Simulation summary

| crystal | space group | system | measured | theory | remark | result |
|---|---|---|---|---|---|---|
| tetragonal MnFePt₆ | P4/mmm, #123 | +0.5% uniaxial strain along [110] | - | DFT (r2SCAN) | - | mean lateral strain ε_lat -0.153 % |
| tetragonal Sc₂PBr | P4/mmm, #123 | - | - | PET-MAD-S 1.6 (machine-learned potential) | without LO-TO splitting | highest-frequency Γ mode without LO–TO splitting 198 cm⁻¹ |
| zinc blende CdTe | F4̄3m, #216 | +0.8% uniaxial strain along [001] | unstrained CdTe (F-43m): volume = 34.01 Å³/atom (diffraction) | PW91 | - | average volume per atom 36.3 A^3/atom |
| Ba2NF | P-3m1 | +4.5% biaxial strain in the (0001) plane | - | PW91 | - | electron band mass 0.31 m₀ |
| orthorhombic LaAlO₃ | Imma, #74 | +1.2% biaxial strain in the (001) plane | unstrained LaAlO3 (perovskite, R-3c): band gap = 5.6 eV | HSE06@PBE | - | calculated Eg (direct) 5.527 eV |
| LiHoSe2 | R-3m | - | - | DFT-PBEsol | - | ρ 6.214 g/cc; average nearest-neighbor distance 2.793 Å; a-axis length 3.998 Å; unit-cell edge length c 19.10 Å; average nearest-neighbor distance at the 6-coordinate Ho site 2.825 Å |
| zinc-blende InP | F-43m | - | highest zone-centre phonon = 304 cm⁻¹ (at room temperature, by Raman scattering, on a single crystal) | DFT (r2SCAN) | without LO-TO splitting | highest-frequency Γ mode without LO–TO splitting 296 cm⁻¹ |
| Ga5AlN6 | Cm | - | - | DFT (r2SCAN) | - | calculated Eg (direct) 2.682 eV |
| CaZrAg2Pb2 | P-62m | - | - | DFT-PBE | - | bulk modulus K 62 GPa |
| CoAgAl2 | P4/mmm | - | - | DFT (LDA) | - | ΔEf -0.40 eV atom⁻¹ |
| ZrTiIr4 | F-43m | at 15 GPa | - | BLYP | - | D(E) averaged from about 0.2 eV below to about 0.2 eV above EF 1.046 states/eV per atom |
| tetragonal PbCdSe₂ | P4/mmm, #123 | at 1.5 GPa | - | MACE-MPA-0 (machine-learned potential) | - | average volume per atom 26.1 A^3/atom |
| monoclinic InGaAlN₃ | Cc, #9 | +1.6% uniaxial strain along [010], other dimensions held | - | DFT-PBE | - | average nearest-neighbor distance 1.972 Å; shortest Ga–neighbor distance in the first coordination shell 1.984 Å; maximum first-shell Ga–neighbour separation r_max 1.991 Å |
| L10 MnGa | - | +1.5% biaxial strain in the (001) plane, other dimensions held | - | LAK | - | net magnetic moment μ 1.59 μ_B/atom |
| rhombohedral GaAlPSb | R3m, #160 | -0.75% biaxial strain in the (0001) plane | - | DFT (LDA) | doubtful | D(E) averaged from about 0.2 eV below to about 0.2 eV above EF 0.035 states/eV per atom |
| rhombohedral Sn₂SSe | R3̄m, #166 | - | - | DFT-PBE | - | average volume per atom 26.4 A^3/atom |
| orthorhombic CsRbGeBrI₅ | Imm2, #44 | - | - | DFT-PBEsol | - | ρ 4.792 g/cc; average nearest-neighbor distance 2.961 Å; a-axis length 7.812 Å; unit-cell edge length b 7.865 Å; unit-cell edge length c 11.34 Å; average nearest-neighbor distance at the 6-coordinate Ge site 2.716 Å |
| monoclinic HfZr₃N₄ | C2/m, #12 | - | - | DFT-PBEsol | - | D(E) averaged from about 0.2 eV below to about 0.2 eV above EF 0.306 states/eV per atom |
| Ge₂SeTe | - | 2D form | - | rev-vdW-DF2 | - | calculated energy gap 0.61 eV |
| tetragonal Fe₂Pd₄GeSi | P4/mmm, #123 | - | - | DFT-PBEsol | not the ground state | D(E) averaged from about 0.2 eV below to about 0.2 eV above EF 0.978 states/eV per atom; DOS spin polarization near EF -64.61 %; largest atomic spin magnetic moment 2.637 Bohr magnetons |
| rhombohedral Ga₄Al₃As₇ | R3m, #160 | - | - | DFT (LDA) | - | directionally averaged hole effective mass (harmonic mean) 0.140 m₀ |
| orthorhombic B₂NP | Pmm2, #25 | at 0.5 GPa | - | rev-vdW-DF2 | - | electron band mass 0.72 m₀ |
| tetragonal AuAl₃ | I4/mmm, #139 | - | - | DFT-PBEsol | - | calculated energy gap 0.00 eV |
| tetragonal Li₃MnO₃ | P4₂/mnm, #136 | - | - | PBE+U | - | ΔEf -2.13 eV atom⁻¹ |